formula & symmetry & case & functional & calculated band gap [eV] & experiment \\
\hline
Ga$_{3}$PAs$_{2}$ (100) surface & Imm2 & 3.9 Å thick film & revPBE+D3(BJ) & 1.72 & - \\
zinc-blende InP (110) surface & F$\bar{4}$3m & 8.4 Å thick film & HSE06@PBE & 1.83 & bulk InP (F-43m): band gap 1.34 eV (298 K) \\
SnGeSeTe & R3m & - & HSE06 & 0.70 & - \\
Y2ScGaN4 & R3m & (11-20) surface, 4.9 Å film & HSE06 & 1.65 & - \\
wurtzite ZnSe & P63mc & (11-20) surface, 8.1 Å film & HSE06+D3(BJ) & 3.23 & bulk ZnSe (wurtzite, P63mc): band gap 2.79 eV (300 K, direct, light polarized normal to c, photoconductivity) \\
ordered Ga$_{0.5}$Al$_{0.5}$N & P3m1 & - & PBE+D3(BJ) & 2.94 & - \\
HT-LiCoO₂ & - & - & revPBE & 0.89 & - \\
NaNCO & R3m & (11-20) surface, 5.2 Å film & PBE & 4.40 & - \\
ordered Sn$_{0.5}$Si$_{0.5}$O$_{2}$ & Pmn2$_{1}$ & - & LDA & 2.31 & - \\
W$_{3}$Ta (0001) surface & R$\bar{3}$m & 3.7 Å thick film & PBE & 0.00 & - \\
In5Ga3Al2As10 & Pm & - & PBE & 0.00 & - \\
In2AlP3 & Cc & (010) surface, 10.5 Å film & r2SCAN & 1.87 & - \\
AlSc$_{2}$YN$_{4}$ (010) surface & Cm & 7.9 Å thick film & HSE06 & 1.32 & - \\
α-Ti & P63/mmc & (0001) surface, 13.7 Å film & PBEsol & 0.00 & bulk Ti (P63/mmc): band gap 0 eV (a metal, no gap) \\
Ga3P2Sb & Imm2 & - & PBEsol & 0.37 & Ga3P2Sb (alloy, F-43m): band gap 1.65 eV (film) \\
ordered YTa$_{0.5}$Nb$_{0.5}$O$_{4}$ & C2 & - & PBEsol & 3.66 & - \\
NbLaPb$_{2}$S$_{3}$O$_{3}$ & Pmm2 & - & PBE0@PBE & 3.28 & - \\
SnAg$_{2}$BaS$_{4}$ (010) surface & I222 & 7.1 Å thick film & HSEsol & 2.69 & bulk SnAg2BaS4 (orthorhombic, I222): band gap 1.77 eV (single crystal) \\
Co & - & (0001) film, about 14 Å thick, with Ir for the outermost Co & WC & 0.00 & - \\
orthorhombic KO$_{4}$Cl (001) surface & - & 7.4 Å thick film & PBE+D3 & 5.46 & bulk KO4Cl (Pnma): band gap 6.0 eV (approximate value) \\
ordered ZnSe$_{0.5}$Te$_{0.5}$ (11$\bar{2}$0) surface & P3m1 & 8.4 Å thick film & HSE06@PBE & 2.73 & bulk ZnSe0.5Te0.5 (alloy, F-43m): band gap 2.12 eV \\
ThGeO$_{4}$ & I4$_{1}$/a & - & HSE06 & 6.12 & - \\
pyrochlore Bi2Sn2O7 & Fd-3m & - & rSCAN & 3.09 & Bi2Sn2O7 (phase not stated): optical gap 2.79 eV (powder, direct-transition Tauc plot, UV-vis diffuse reflectance) \\
ZnMg$_{2}$O$_{3}$ & - & film, in (10$\bar{1}$0) orientation,, parent-cubic {211} orientation, thickness of about 10 Å, with replacement of the outermost magnesium by calcium & HSE06@PBE & 2.12 & - \\